PET-MAD-S 1.6+D3(BJ) (machine-learned potential) gives 4H-tin(IV) sulfide (P63mc) a cell volume per atom of 23 Å3/atom.
r2SCANh predicts that hexagonal magnesium boron nitride (-1.5% (0001) biaxial strain) has a cell volume per atom of 12 Å3/atom. As measured, unstrained Mg3BN3 (P63/mmc) has a volume of 12.46 Å³/atom (diffraction).